Computed values

formula, space group, system, method, remark, result, experimental value
monoclinic Ni3Hg2TeO8, C2/m, -, r²SCAN+U, -, density 7.07 g cm⁻³; E_hull (compound itself excluded from the hull) 27 meV/atom, -
trigonal YGeAsO6, P312, -, HSE, -, net magnetization 0.00 Bohr magnetons per atom, -
monoclinic ZnAg2SiO4, P21/c, -, r²SCAN, -, shear modulus of elasticity 23 GPa; Young's modulus E 64 GPa, -
rhombohedral Cr2NiGeO6, R3, -, r²SCAN+U, -, density 5.73 g cm⁻³; E_hull (compound itself excluded from the hull) 32 meV/atom, -
tetragonal La3Sb2Te3, I4/mmm, -, r²SCAN+rVV10, -, E_form -1.60 eV/atom, -
CsCl-type AlCe, -, -, r²SCAN, -, largest atom-resolved magnetic moment 0.90 μB; saturation magnetisation μ_0M_s 0.00 T; magnitude of the spin polarization at the Fermi level 0.00 %; energy gain of the FM state over the most stable alternative spin configuration -16 meV per magnetic atom, "AlCe (Cmcm): ordered moment = 1.72 μB (polycrystal, for Ce, neutron scattering), saturation moment per atom = 0.8 μB (in a saturating field, 2 K, magnetisation at 140 kOe)"
tetragonal MgNaAs, P4/nmm, -, r²SCAN+rVV10, -, bulk modulus 38 GPa, -
rhombohedral Zn14Cu3Y2, R-3m, (10-11) slab, r²SCAN, -, surface energy σ 1.39 J m-2, -
monoclinic SnHgS, P21/m, (101) slab, r²SCAN+rVV10, -, surface energy σ 0.24 J m-2, -
Sr3SnI2, C2/m, "temperature: 900, bands: hse06, doping: 19", "Boltzmann transport in two models of scattering (r²SCAN's bands fitted to HSE06's, with spin-orbit coupling)", -, two-signed thermopower at 900 K -212 uV/K, -
hexagonal HfTeSe, P63mc, -, HSE, without spin-orbit coupling, calculated E_gap 0.34 eV, -
orthorhombic BiBa3N4, Immm, -, r²SCAN, -, average volume per atom 25.4 Å^3/atom, -